Relaxed structures from a DFT study of B on O's site in La2O3 (Ia-3)

They can include metastable forms and reference structures, such as a clean host or a free molecule. Learned potentials proposed many of the starting structures, and made any amorphous part.

A periodic cell (BLa64O95, atomic moments summing to 0.5 μB), relaxed in r2SCAN with forces of up to 0.24 eV/Å left:
160
Lattice="-11.3787 -11.3787 0 -11.3787 0 -11.3787 0 -11.3787 -11.3787" pbc="T T T"
O -12.924 -12.879 -21.655
O -15.898 -15.497 -21.322
O -18.499 -18.233 -21.231
La -13.957 -11.426 -20.014
La -14.554 -17.073 -19.904
La -17.063 -14.236 -19.6
La -11.398 -8.53 -19.555
O -18.505 -15.896 -18.661
O -15.63 -12.565 -18.665
O -9.945 -10.245 -18.631
O -18.268 -21.153 -18.514
O -15.915 -18.657 -18.522
O -12.553 -12.927 -18.523
O -20.979 -18.46 -18.42
O -13.19 -9.986 -18.441
O -15.479 -15.614 -18.234
La -14.237 -19.583 -17.058
La -22.643 -17.143 -17.129
La -17.074 -17.068 -17.067
La -11.388 -17.053 -17.057
La -19.894 -14.559 -17.078
La -14.237 -13.887 -17.077
La -17.059 -11.387 -17.072
La -5.731 -11.366 -17.061
La -11.535 -11.252 -17.101
La -8.616 -8.766 -17.101
B -11.473 -8.471 -16.204
O -15.524 -21.297 -15.914
O -18.661 -18.531 -15.923
O -12.967 -15.59 -15.913
O -9.826 -12.715 -15.896
O -15.478 -9.922 -15.91
O -12.546 -18.64 -15.61
O -18.228 -15.493 -15.596
O -15.912 -12.958 -15.595
O -15.62 -18.236 -15.473
O -21.274 -15.933 -15.505
O -9.92 -15.862 -15.472
O -12.878 -12.526 -15.494
O -7.26 -10.205 -15.485
O -12.331 -7.505 -15.538
La -17.103 -19.922 -14.564
La -11.399 -14.184 -14.566
La -19.601 -17.087 -14.217
La -13.906 -17.054 -14.23
La -14.544 -11.363 -14.206
La -8.819 -11.448 -14.164
La -3.184 -11.381 -14.233
La -13.86 -5.716 -14.221
La -11.383 -19.91 -13.913
La -17.076 -14.22 -13.892
La -5.668 -14.244 -13.899
La -11.379 -8.542 -13.527
O -12.85 -21.592 -12.996
O -9.918 -18.224 -12.991
O -15.613 -15.903 -12.957
O -7.16 -12.558 -12.992
O -18.535 -12.534 -12.954
O -12.553 -15.459 -12.859
O -21.591 -12.982 -12.859
O -4.55 -9.809 -12.866
O -10.208 -12.979 -12.82
O -12.861 -10.28 -12.829
O -15.917 -9.783 -12.825
O -6.844 -7.277 -12.83
O -9.893 -6.803 -12.834
O -12.516 -4.127 -12.842
O -12.974 -18.523 -12.565
O -18.661 -15.607 -12.534
O -7.247 -15.619 -12.533
O -4.104 -12.852 -12.535
O -15.489 -12.837 -12.53
O -9.751 -9.953 -12.505
O -13.016 -7.125 -12.456
La -8.544 -19.589 -11.397
La -17.064 -17.056 -11.373
La -11.396 -17.075 -11.392
La -14.231 -14.553 -11.374
La -19.916 -13.89 -11.375
La -8.528 -13.923 -11.368
La -17.083 -11.384 -11.369
La -5.696 -11.376 -11.392
La -2.847 -8.852 -11.406
La -17.032 -5.723 -11.411
La -14.205 -3.189 -11.394
La -11.381 -11.437 -11.299
La -14.264 -8.896 -11.306
La -8.49 -8.181 -11.317
La -11.369 -5.645 -11.3
O -9.834 -15.587 -10.269
O -12.971 -12.854 -10.185
O -18.67 -9.917 -10.211
O -7.265 -9.918 -10.21
O -15.493 -7.169 -10.19
O -4.104 -7.149 -10.22
O -9.786 -4.21 -10.172
O -10.228 -18.655 -9.959
O -1.163 -9.79 -9.972
O -15.921 -15.472 -9.911
O -18.237 -12.961 -9.904
O -6.849 -12.966 -9.929
O -4.258 -10.214 -9.851
O -12.531 -9.81 -9.872
O -10.216 -7.275 -9.875
O -12.856 -15.912 -9.806
O -9.912 -12.577 -9.758
O -15.625 -10.233 -9.756
O -7.145 -6.84 -9.764
O -12.838 -4.504 -9.757
O -9.918 -1.148 -9.8
La -5.673 -8.536 -8.854
La -11.394 -14.257 -8.841
La -17.098 -8.534 -8.843
La -11.371 -2.812 -8.834
La -8.802 -17.033 -8.628
La -19.606 -11.371 -8.519
La -13.906 -11.392 -8.492
La -8.199 -11.383 -8.529
La -8.859 -5.679 -8.489
La -3.18 -5.682 -8.527
La -11.378 -8.534 -8.174
La -5.695 -2.839 -8.189
O -9.914 -10.226 -7.27
O -12.847 -6.849 -7.262
O -1.456 -6.799 -7.303
O -10.198 -15.495 -7.161
O -15.616 -12.538 -7.239
O -6.843 -9.799 -7.151
O -7.16 -4.514 -7.241
O -12.554 -12.98 -7.133
O -4.521 -7.284 -7.15
O -10.211 -4.086 -7.125
O -7.272 -12.842 -6.858
O -12.97 -9.924 -6.82
O -9.796 -7.145 -6.817
O -4.118 -4.223 -6.838
O -7.282 -1.459 -6.841
La -14.222 -13.923 -5.67
La -11.378 -11.391 -5.682
La -8.528 -8.87 -5.688
La -2.806 -8.282 -5.745
La -5.673 -5.694 -5.683
La -8.55 -3.137 -5.665
O -9.794 -12.857 -4.542
O -7.257 -7.149 -4.537
O -1.555 -4.302 -4.542
O -10.22 -9.802 -4.236
O -6.849 -4.095 -4.222
O -4.543 -1.588 -4.222
O -12.845 -12.571 -4.097
O -7.146 -10.217 -4.107
O -4.16 -6.867 -4.114
La -11.365 -14.26 -3.194
La -5.669 -8.53 -3.188
La -8.862 -11.39 -2.856
La -8.201 -5.686 -2.853
O -4.177 -4.557 -1.642
O -6.846 -7.275 -1.49
O -9.79 -9.918 -1.189
La -11.376 -11.37 -0.022

A periodic cell (BLa64O95, charge +2, atomic moments summing to 0.3 μB), relaxed in r2SCAN with forces of up to 0.14 eV/Å left:
160
Lattice="-11.3787 -11.3787 0 -11.3787 0 -11.3787 0 -11.3787 -11.3787" pbc="T T T"
O -12.986 -12.837 -21.567
O -15.92 -15.493 -21.305
O -18.522 -18.221 -21.19
La -14.557 -17.059 -19.92
La -13.918 -11.363 -19.917
La -17.089 -14.216 -19.617
La -11.372 -8.514 -19.586
O -18.515 -15.894 -18.66
O -18.174 -21.195 -18.562
O -15.625 -12.543 -18.649
O -9.872 -10.172 -18.583
O -15.918 -18.626 -18.539
O -12.556 -12.969 -18.45
O -21.138 -18.508 -18.266
O -15.443 -15.562 -18.229
O -12.922 -9.944 -18.228
La -19.751 -20.102 -17.19
La -11.306 -11.408 -17.2
La -14.236 -19.58 -17.071
La -22.743 -17.077 -17.068
La -17.048 -17.032 -17.06
La -11.4 -17.047 -17.088
La -19.925 -14.547 -17.073
La -14.289 -13.914 -17.104
O -15.5 -21.29 -15.909
O -18.594 -18.496 -15.942
O -12.956 -15.489 -15.883
O -9.788 -12.816 -15.92
O -15.57 -9.927 -15.932
O -12.552 -18.61 -15.617
O -18.246 -15.481 -15.602
O -15.941 -13 -15.614
O -12.534 -7.269 -15.595
O -15.597 -18.214 -15.484
O -21.301 -15.907 -15.49
O -9.92 -15.906 -15.474
O -7.21 -10.187 -15.528
O -12.718 -12.211 -15.116
La -17.067 -19.905 -14.552
B -12.128 -11.064 -14.556
La -11.313 -14.281 -14.506
La -19.6 -17.078 -14.239
La -13.902 -17.051 -14.22
La -14.912 -11.413 -14.203
La -8.841 -11.392 -14.209
La -3.174 -11.373 -14.228
La -13.904 -5.689 -14.235
La -11.396 -19.902 -13.903
La -17.141 -14.275 -13.859
La -5.684 -14.222 -13.91
La -11.329 -8.418 -13.911
O -12.704 -10.562 -13.389
O -12.854 -21.587 -12.958
O -9.927 -18.221 -12.967
O -15.618 -15.911 -12.955
O -7.174 -12.52 -12.993
O -18.561 -12.532 -12.949
O -9.916 -6.8 -12.928
O -12.522 -15.475 -12.841
O -21.629 -12.961 -12.829
O -10.189 -12.978 -12.832
O -15.928 -9.783 -12.826
O -4.542 -9.791 -12.846
O -6.856 -7.271 -12.849
O -12.554 -4.131 -12.838
O -9.811 -9.895 -12.578
O -12.942 -7.249 -12.573
O -12.984 -18.518 -12.547
O -18.687 -15.61 -12.529
O -7.267 -15.604 -12.545
O -15.586 -12.866 -12.486
O -4.113 -12.839 -12.545
La -8.553 -19.581 -11.386
La -11.388 -17.077 -11.375
La -14.232 -14.556 -11.372
La -19.959 -13.896 -11.372
La -8.511 -13.917 -11.376
La -5.689 -11.368 -11.385
La -0.02 -11.364 -11.373
La -2.86 -8.853 -11.383
La -8.532 -8.196 -11.376
La -11.392 -5.686 -11.356
La -5.7 -5.699 -11.366
La -14.233 -3.168 -11.385
La -17.141 -11.391 -11.32
La -11.315 -11.416 -11.333
La -14.283 -8.833 -11.347
O -9.801 -15.597 -10.231
O -12.947 -12.833 -10.246
O -18.683 -9.914 -10.196
O -7.285 -9.914 -10.233
O -15.45 -7.173 -10.248
O -4.121 -7.154 -10.21
O -9.833 -4.22 -10.206
O -12.553 -9.788 -10.02
O -10.222 -18.646 -9.921
O -15.908 -15.49 -9.914
O -18.266 -12.967 -9.901
O -6.856 -12.959 -9.93
O -1.176 -9.783 -9.904
O -10.228 -7.273 -9.914
O -12.853 -15.908 -9.793
O -9.926 -12.535 -9.814
O -15.616 -10.196 -9.806
O -4.238 -10.222 -9.79
O -7.164 -6.85 -9.788
O -12.86 -4.527 -9.792
O -9.947 -1.154 -9.756
La -11.391 -14.241 -8.86
La -17.077 -8.518 -8.866
La -5.697 -8.53 -8.86
La -11.402 -2.854 -8.857
La -8.847 -17.045 -8.558
La -8.225 -11.362 -8.552
La -19.589 -11.393 -8.523
La -13.907 -11.389 -8.547
La -8.877 -5.691 -8.531
La -3.173 -5.704 -8.524
La -11.4 -8.524 -8.221
La -5.687 -2.858 -8.206
O -15.607 -12.541 -7.288
O -9.944 -10.207 -7.3
O -1.458 -6.874 -7.262
O -12.858 -6.834 -7.281
O -7.158 -4.536 -7.275
O -10.218 -15.481 -7.161
O -12.55 -12.959 -7.17
O -6.885 -9.791 -7.163
O -4.514 -7.302 -7.14
O -10.223 -4.09 -7.149
O -7.302 -12.836 -6.884
O -12.986 -9.909 -6.891
O -4.111 -4.237 -6.852
O -9.835 -7.143 -6.849
O -7.279 -1.471 -6.849
La -14.224 -13.901 -5.697
La -11.397 -11.378 -5.698
La -5.764 -11.368 -5.736
La -8.576 -8.856 -5.697
La -2.83 -8.242 -5.67
La -5.685 -5.697 -5.701
La -8.518 -3.18 -5.697
La -5.69 -0.018 -5.686
O -9.811 -12.84 -4.536
O -7.292 -7.153 -4.539
O -1.592 -4.236 -4.53
O -10.248 -9.789 -4.237
O -6.847 -4.112 -4.23
O -4.53 -1.588 -4.232
O -12.849 -12.541 -4.114
O -7.182 -10.22 -4.114
O -4.229 -6.862 -4.11
La -11.389 -14.227 -3.175
La -5.74 -8.5 -3.202
La -8.891 -11.377 -2.845
La -8.21 -5.691 -2.847
O -4.229 -4.531 -1.597
O -6.862 -7.269 -1.473
O -9.815 -9.908 -1.162
La -5.698 -5.684 -0.023

A periodic cell (BLa64O95, charge +5), relaxed in r2SCAN:
160
Lattice="-11.3787 -11.3787 0 -11.3787 0 -11.3787 0 -11.3787 -11.3787" pbc="T T T"
O -12.989 -12.857 -21.583
O -15.913 -15.494 -21.295
O -18.533 -18.216 -21.195
La -13.959 -11.401 -19.96
La -14.561 -17.066 -19.916
La -17.084 -14.243 -19.573
La -11.407 -8.53 -19.606
O -18.177 -21.124 -18.607
O -18.532 -15.946 -18.626
O -15.605 -12.578 -18.639
O -15.935 -18.658 -18.522
O -12.542 -12.968 -18.511
O -9.904 -10.194 -18.46
O -21.15 -18.535 -18.261
O -15.493 -15.628 -18.193
O -12.978 -9.966 -18.241
O -7.705 -12.52 -17.763
La -19.747 -20.08 -17.339
La -11.573 -11.449 -17.211
La -14.232 -19.574 -17.075
La -11.432 -17.113 -17.065
La -17.064 -17.049 -17.067
La -19.924 -14.562 -17.054
La -17.088 -11.398 -17.062
La -14.285 -13.938 -17.043
B -8.352 -11.92 -16.698
O -9.467 -12.522 -16.125
O -7.794 -10.819 -16.049
O -15.623 -21.253 -15.864
O -12.969 -15.598 -15.862
O -15.474 -9.946 -15.893
O -18.635 -18.681 -15.833
O -12.578 -18.658 -15.601
O -18.244 -15.536 -15.582
O -15.893 -12.995 -15.583
O -12.439 -7.399 -15.621
O -21.309 -15.942 -15.478
O -9.929 -15.854 -15.473
O -12.752 -12.528 -15.473
O -15.621 -18.218 -15.419
La -11.448 -14.298 -14.495
La -16.962 -19.771 -14.433
La -19.613 -17.06 -14.193
La -13.903 -17.076 -14.188
La -14.569 -11.393 -14.203
La -3.181 -11.389 -14.196
La -13.913 -5.678 -14.221
La -11.391 -19.927 -13.898
La -17.084 -14.243 -13.872
La -5.67 -14.245 -13.922
La -8.798 -11.458 -13.86
La -11.481 -8.431 -13.747
O -12.873 -21.595 -12.961
O -9.927 -18.227 -12.966
O -15.615 -15.924 -12.926
O -10.164 -12.979 -12.881
O -18.535 -12.561 -12.907
O -7.12 -12.524 -12.92
O -12.84 -10.216 -12.949
O -9.939 -6.846 -12.92
O -12.529 -15.46 -12.846
O -21.604 -12.995 -12.816
O -15.919 -9.835 -12.824
O -4.556 -9.798 -12.821
O -6.855 -7.264 -12.805
O -12.559 -4.136 -12.834
O -4.106 -12.855 -12.564
O -9.815 -9.883 -12.604
O -12.977 -18.527 -12.523
O -18.681 -15.613 -12.514
O -7.25 -15.597 -12.55
O -15.493 -12.86 -12.515
O -12.945 -7.181 -12.539
La -8.552 -19.586 -11.399
La -11.389 -17.099 -11.362
La -14.231 -14.563 -11.367
La -19.925 -13.899 -11.363
La -17.065 -11.401 -11.368
La -14.257 -8.897 -11.357
La -2.844 -8.849 -11.36
La -14.232 -3.182 -11.376
La -8.511 -13.979 -11.296
La -11.432 -11.402 -11.318
La -5.643 -11.404 -11.301
La -8.534 -8.19 -11.328
La -11.384 -5.655 -11.341
La -5.707 -5.69 -11.348
O -9.805 -15.621 -10.216
O -12.963 -12.849 -10.226
O -18.683 -9.923 -10.232
O -7.293 -9.945 -10.244
O -4.123 -7.153 -10.206
O -15.459 -7.148 -10.24
O -9.815 -4.22 -10.192
O -10.232 -18.67 -9.909
O -15.923 -15.475 -9.888
O -6.861 -12.997 -9.898
O -12.54 -9.832 -9.908
O -1.178 -9.805 -9.901
O -10.237 -7.284 -9.892
O -12.851 -15.92 -9.794
O -18.285 -12.937 -9.759
O -9.931 -12.568 -9.817
O -15.6 -10.227 -9.788
O -4.239 -10.215 -9.774
O -7.176 -6.859 -9.768
O -12.848 -4.528 -9.778
O -9.944 -1.116 -9.765
La -17.04 -8.494 -8.934
La -11.391 -2.862 -8.875
La -11.396 -14.247 -8.84
La -5.707 -8.542 -8.839
La -8.853 -17.05 -8.564
La -19.644 -11.313 -8.639
La -13.889 -11.398 -8.536
La -8.226 -11.396 -8.517
La -8.899 -5.729 -8.536
La -3.149 -5.736 -8.528
La -5.632 -2.953 -8.258
La -11.395 -8.556 -8.184
O -15.668 -12.579 -7.314
O -9.949 -10.239 -7.27
O -1.452 -6.896 -7.278
O -7.168 -4.497 -7.268
O -6.867 -9.819 -7.151
O -12.872 -6.867 -7.25
O -10.222 -15.501 -7.149
O -12.582 -12.991 -7.144
O -4.52 -7.305 -7.139
O -10.255 -4.143 -7.14
O -4.107 -4.256 -6.867
O -7.283 -12.863 -6.842
O -13.036 -9.939 -6.822
O -9.823 -7.159 -6.828
La -16.852 -11.314 -5.8
La -11.379 -17.064 -5.693
La -14.211 -13.939 -5.68
La -11.392 -11.398 -5.667
La -8.55 -8.884 -5.677
La -2.859 -8.239 -5.676
La -5.657 -5.75 -5.674
La -8.551 -3.426 -5.692
O -9.82 -12.864 -4.51
O -7.272 -7.163 -4.528
O -1.606 -4.275 -4.532
O -4.574 -1.527 -4.286
O -10.236 -9.817 -4.217
O -6.842 -4.149 -4.233
O -12.88 -12.573 -4.093
O -7.159 -10.238 -4.095
O -4.199 -6.878 -4.109
La -11.383 -14.236 -3.155
La -5.7 -8.566 -3.166
La -8.871 -11.395 -2.833
La -8.193 -5.726 -2.815
O -4.223 -4.528 -1.628
O -6.854 -7.277 -1.472
O -9.821 -9.927 -1.158
La -5.679 -5.691 -0.018
La -0.034 -0.009 -0.025

A periodic cell (BLa64O95, charge +4, atomic moments summing to 0.3 μB), relaxed in r2SCAN:
160
Lattice="-11.3787 -11.3787 0 -11.3787 0 -11.3787 0 -11.3787 -11.3787" pbc="T T T"
O -12.985 -12.854 -21.592
O -15.913 -15.49 -21.299
O -18.536 -18.214 -21.204
La -13.94 -11.402 -19.951
La -14.561 -17.065 -19.924
La -17.08 -14.24 -19.581
La -11.398 -8.534 -19.612
O -18.192 -21.146 -18.595
O -18.528 -15.941 -18.637
O -15.603 -12.573 -18.645
O -9.903 -10.217 -18.567
O -15.92 -18.663 -18.527
O -12.532 -12.963 -18.517
O -21.144 -18.549 -18.259
O -15.489 -15.628 -18.205
O -12.963 -9.962 -18.238
La -19.825 -20.131 -17.262
La -11.518 -11.414 -17.194
La -14.222 -19.572 -17.08
La -17.069 -17.064 -17.08
La -19.919 -14.568 -17.059
La -14.261 -13.931 -17.058
La -17.081 -11.402 -17.064
La -11.374 -5.707 -17.054
B -8.259 -12 -16.718
O -9.402 -12.573 -16.171
O -7.655 -10.94 -16.056
O -15.591 -21.249 -15.87
O -18.607 -18.682 -15.865
O -12.968 -15.608 -15.871
O -15.472 -9.951 -15.893
O -12.569 -18.661 -15.603
O -18.238 -15.541 -15.592
O -15.885 -12.997 -15.59
O -12.522 -7.316 -15.577
O -21.298 -15.944 -15.477
O -9.93 -15.871 -15.478
O -12.747 -12.547 -15.487
O -15.613 -18.22 -15.425
La -16.959 -19.781 -14.453
La -11.444 -14.299 -14.506
La -19.604 -17.084 -14.208
La -13.9 -17.078 -14.192
La -14.554 -11.396 -14.21
La -3.176 -11.39 -14.206
La -13.915 -5.683 -14.223
La -11.386 -19.929 -13.899
La -17.079 -14.249 -13.881
La -5.69 -14.218 -13.934
La -8.855 -11.397 -13.923
La -11.454 -8.452 -13.788
O -12.865 -21.599 -12.966
O -9.921 -18.231 -12.971
O -15.611 -15.928 -12.93
O -12.526 -15.459 -12.851
O -10.184 -12.958 -12.908
O -18.529 -12.567 -12.919
O -7.151 -12.479 -12.947
O -12.846 -10.212 -12.95
O -9.932 -6.848 -12.921
O -21.599 -12.991 -12.826
O -15.916 -9.838 -12.829
O -4.547 -9.793 -12.831
O -6.841 -7.274 -12.817
O -12.559 -4.121 -12.839
O -7.262 -15.582 -12.561
O -4.117 -12.847 -12.571
O -12.971 -18.529 -12.526
O -18.676 -15.625 -12.526
O -15.484 -12.864 -12.523
O -9.833 -9.894 -12.51
O -12.964 -7.165 -12.533
La -8.545 -19.587 -11.401
La -11.377 -17.096 -11.367
La -14.229 -14.567 -11.367
La -19.924 -13.908 -11.372
La -17.056 -11.405 -11.371
La -14.252 -8.882 -11.368
La -2.842 -8.856 -11.364
La -11.395 -5.667 -11.359
La -5.705 -5.697 -11.353
La -14.237 -3.177 -11.386
La -8.524 -13.949 -11.328
La -11.433 -11.393 -11.33
La -5.657 -11.396 -11.322
La -8.539 -8.197 -11.336
O -9.796 -15.615 -10.224
O -12.969 -12.859 -10.222
O -18.674 -9.924 -10.244
O -7.281 -9.937 -10.231
O -4.117 -7.158 -10.209
O -15.477 -7.145 -10.24
O -9.814 -4.227 -10.203
O -10.229 -18.667 -9.919
O -15.918 -15.485 -9.89
O -6.863 -12.994 -9.914
O -12.549 -9.827 -9.908
O -1.174 -9.806 -9.91
O -10.239 -7.288 -9.895
O -12.845 -15.928 -9.799
O -18.27 -12.957 -9.785
O -9.931 -12.569 -9.818
O -15.607 -10.225 -9.784
O -4.233 -10.223 -9.783
O -7.17 -6.862 -9.774
O -12.852 -4.525 -9.786
O -9.934 -1.132 -9.785
La -17.056 -8.497 -8.919
La -11.39 -2.859 -8.879
La -11.388 -14.251 -8.844
La -5.7 -8.55 -8.843
La -8.853 -17.059 -8.559
La -19.632 -11.317 -8.64
La -8.904 -5.739 -8.552
La -13.885 -11.401 -8.549
La -8.222 -11.396 -8.525
La -3.142 -5.743 -8.528
La -5.636 -2.956 -8.26
La -11.392 -8.562 -8.193
O -15.649 -12.601 -7.34
O -9.944 -10.242 -7.275
O -12.864 -6.87 -7.261
O -1.446 -6.894 -7.267
O -7.162 -4.523 -7.284
O -6.862 -9.822 -7.151
O -10.258 -4.158 -7.154
O -10.22 -15.508 -7.148
O -12.568 -12.989 -7.147
O -4.508 -7.315 -7.14
O -4.103 -4.268 -6.868
O -7.28 -12.864 -6.849
O -13.031 -9.942 -6.826
O -9.821 -7.166 -6.832
O -7.644 -1.208 -6.435
La -16.819 -11.297 -5.834
La -14.204 -13.945 -5.687
La -11.389 -11.4 -5.672
La -8.545 -8.887 -5.682
La -2.845 -8.239 -5.665
La -5.651 -5.761 -5.678
La -11.43 -5.739 -5.694
La -8.548 -3.458 -5.707
O -9.811 -12.864 -4.519
O -7.276 -7.169 -4.532
O -1.592 -4.259 -4.537
O -4.553 -1.529 -4.298
O -10.232 -9.818 -4.221
O -6.835 -4.159 -4.239
O -12.87 -12.569 -4.098
O -7.156 -10.243 -4.1
O -4.219 -6.884 -4.106
La -11.378 -14.239 -3.162
La -5.697 -8.572 -3.166
La -8.866 -11.399 -2.837
La -8.188 -5.727 -2.819
O -4.244 -4.504 -1.629
O -6.851 -7.274 -1.474
O -9.814 -9.928 -1.162
La -5.684 -5.678 -0.021
La -0.026 -0.013 -0.025

A periodic cell (BLa32O47, charge -2, atomic moments summing to 0.4 μB), relaxed in r2SCAN with forces of up to 0.31 eV/Å left:
80
Lattice="0 0 -11.3787 0 11.3787 0 11.3787 0 0" pbc="T T T"
La 5.69 11.377 -11.365
La 8.529 2.482 -11.327
La 2.882 3.178 -11.342
La 0.007 5.707 -11.324
La 2.864 8.836 -11.349
La 0.031 11.32 -11.338
O 4.107 1.462 -10.186
O 7.292 4.207 -10.195
O 1.559 7.18 -10.217
O 9.834 9.859 -10.249
O 10.255 1.558 -9.929
O 1.173 4.1 -9.924
O 6.863 7.261 -9.942
O 4.548 9.786 -9.904
O 7.124 1.157 -9.794
O 4.285 4.532 -9.817
O 9.921 6.862 -9.766
O 1.475 10.189 -9.754
La 5.696 2.832 -8.806
La 0.012 8.524 -8.791
La 2.605 5.759 -8.57
La 8.797 11.298 -8.585
La 3.171 0.002 -8.497
La 8.229 5.667 -8.51
La 5.704 8.52 -8.205
La 0.003 2.844 -8.139
O 9.954 4.577 -7.294
O 1.452 1.135 -7.242
O 6.883 4.074 -7.152
O 4.285 6.865 -7.237
O 7.113 10.169 -7.241
O 9.583 1.377 -7.068
O 4.51 1.566 -7.128
O 1.219 7.286 -7.132
O 10.177 9.801 -7.142
O 1.831 4.291 -7.044
O 7.299 7.126 -6.855
O 4.093 9.892 -6.914
La 11.221 0.136 -5.692
La 2.769 2.624 -5.694
La 8.635 3.05 -5.675
La 0.171 5.555 -5.676
La 5.741 5.651 -5.679
La 8.55 8.825 -5.676
La 2.911 8.261 -5.615
La 5.597 11.301 -5.607
B 11.277 2.896 -4.808
O 4.146 4.216 -4.558
O 7.226 1.421 -4.512
O 9.838 7.095 -4.534
O 1.475 10.022 -4.549
O 10.376 3.963 -4.156
O 4.592 7.16 -4.203
O 6.927 9.759 -4.201
O 4.117 1.246 -4.078
O 7.216 4.485 -4.088
O 1.523 6.881 -4.082
O 9.888 10.176 -4.104
La 5.694 2.828 -3.196
La 0.003 8.532 -3.217
La 8.245 0.006 -2.85
La 8.909 5.662 -2.867
La 2.633 11.223 -2.858
La 3.177 5.645 -2.849
La 5.658 8.557 -2.568
La 0.011 2.815 -2.215
O 7.195 6.821 -1.636
O 9.899 1.074 -1.46
O 6.851 1.585 -1.454
O 4.553 4.087 -1.468
O 1.505 4.584 -1.471
O 10.233 7.267 -1.471
O 1.203 9.728 -1.46
O 4.226 10.226 -1.486
O 1.645 1.416 -1.162
O 9.743 4.247 -1.098
O 4.12 7.134 -1.141
O 7.278 9.918 -1.142
La 5.746 5.668 -0.04
La 8.546 8.186 -0.033

A periodic cell (BLa32O47, charge +5), relaxed in r2SCAN with forces of up to 0.70 eV/Å left:
80
Lattice="0 0 -11.3787 0 11.3787 0 11.3787 0 0" pbc="T T T"
La 5.668 0.032 -11.356
La 8.469 2.555 -11.348
La 0.016 5.693 -11.319
La 2.986 8.774 -11.258
La 0.131 0.184 -11.094
O 7.341 4.223 -10.256
O 4.079 1.465 -10.224
O 1.602 7.164 -10.232
O 9.9 10.032 -10.205
O 6.922 7.311 -9.958
O 10.183 1.678 -9.928
O 1.2 4.08 -9.924
O 4.544 9.78 -9.93
O 7.143 1.181 -9.829
O 4.279 4.561 -9.829
O 9.942 6.908 -9.809
O 1.535 10.21 -9.839
La 5.716 2.905 -8.884
La 0.027 8.517 -8.875
La 2.575 5.705 -8.554
La 8.248 5.706 -8.565
La 3.209 0.01 -8.534
La 8.818 0.03 -8.546
La 0.017 2.898 -8.181
La 5.717 8.518 -8.25
O 9.94 4.531 -7.291
O 4.274 6.863 -7.293
O 7.158 10.22 -7.281
O 4.568 1.631 -7.193
O 6.888 4.127 -7.17
O 1.196 7.299 -7.174
O 1.502 1.181 -7.142
O 10.229 9.778 -7.095
O 1.612 4.249 -6.868
O 7.335 7.188 -6.873
O 4.127 9.941 -6.899
O 9.849 1.413 -6.838
La 3.036 2.655 -5.86
La 0.029 11.259 -5.89
La 0.029 5.708 -5.766
La 8.445 8.816 -5.757
La 8.547 3.169 -5.713
La 5.743 5.723 -5.711
La 2.905 8.217 -5.729
La 5.67 11.371 -5.75
O 7.166 1.494 -4.572
O 4.154 4.271 -4.577
O 9.822 7.254 -4.513
O 1.626 9.983 -4.53
O 10.349 4.06 -4.265
O 4.058 1.24 -4.171
O 1.512 6.831 -4.151
O 4.568 7.296 -4.232
O 6.879 9.816 -4.249
O 7.216 4.54 -4.114
O 10.227 10.69 -3.688
La 5.67 2.927 -3.207
La 0.058 8.345 -3.232
La 7.927 0.059 -2.88
La 3.224 5.723 -2.865
La 8.874 5.708 -2.86
La 2.644 11.352 -2.838
La 0.037 3.05 -2.456
La 5.711 8.5 -2.515
B 10.728 11.115 -2.476
O 10.148 0.814 -1.838
O 0.365 10.381 -1.849
O 1.461 4.607 -1.6
O 7.235 6.888 -1.614
O 4.092 10.175 -1.568
O 6.845 1.614 -1.482
O 4.564 4.161 -1.496
O 10.316 7.264 -1.478
O 1.653 1.563 -1.376
O 9.86 4.125 -1.215
O 7.205 9.957 -1.174
O 4.154 7.175 -1.146
La 2.912 3.221 -0.026
La 5.755 5.72 -0.018
La 8.59 8.28 -0.029
